Simulation summary

[revPBE] Sc2In2AlN5 (R3m, No. 160) (remark: doubtful: it includes the strain energy of another functional's geometry): formation energy = -0.83 eV/atom
[LDA] GeAs2STe3 (Imm2), at 3 GPa: computed band gap = 0.00 eV
[PBE] ScTaO4 (scandium tantalate) (P21/c, No. 14), in the unit cell of YTaO4: mean distance to the nearest neighbour = 1.988 Å, mean distance from the Sc site to its 7 nearest neighbours = 2.345 Å
[MACE-MPA-0 (machine-learned potential)] YScInN3 (I4mm): shear modulus (Hill average) = 93.72 GPa, Young's modulus (Hill average) = 231.3 GPa, elastic constant C11 = 330.6 GPa, elastic constant C12 = 68.33 GPa, elastic constant C13 = 101.4 GPa, elastic constant C33 = 160.9 GPa
[PBE] PrMn4In8 (I4/mmm, No. 139): volume = 21.2 Å³/atom
[r2SCAN+D3(BJ)] AlInN2 (Cm), +1.5% biaxial strain in the (001) plane, other dimensions held: mean electronic relative permittivity = 5.684, long-wavelength refractive index (mean over directions) = 2.384
[PBE+D2] InS (Pnnm), +3.6% biaxial strain in the (100) plane, other dimensions held: computed smallest direct gap = 1.398 eV [expt.: unstrained InS (orthorhombic, Pnnm): smallest direct gap = 2.58 eV (single crystal, 10 K, optical absorption)]
[GFN1-xTB (tight binding)] CuPt-ordered In2PAs: lowest optical phonon at the zone centre (negative if imaginary) = 28.83 cm⁻¹
[HSE06@PBE] BiSbS3, sheet, +1.6% biaxial strain in its plane: computed band gap = 1.26 eV
[PET-MAD-S 1.6 (machine-learned potential)] LiRh3 (Imm2), -1.6% biaxial strain in the (100) plane: energy relative to the unstrained cell = 6.997 meV/atom, mean in-plane stress, positive in tension = -5.353 GPa
[r²SCAN] In3Ga2AlSb6 (Cm, No. 8): lattice constant a = 19.56 Å, lattice constant b = 4.497 Å, lattice constant c = 8.992 Å, density = 5.357 g/cm³, mean distance to the nearest neighbour = 2.720 Å, β of the conventional cell = 103.3 °
[PBEsol] InAl2Sb3 (Cm, No. 8): formation energy = -0.09 eV/atom